Computed values

[PET-OMAD-S (machine-learned potential)] ordered Ta0.5Nb0.5C (P4/mmm, no. 123): mean atomic volume = 11.0 A^3/atom
[GGA-PBEsol] α-quartz SiO2 (P3121): mean atomic volume = 12.9 A^3/atom; vs experiment: volume = 12.58 Å³/atom (diffraction)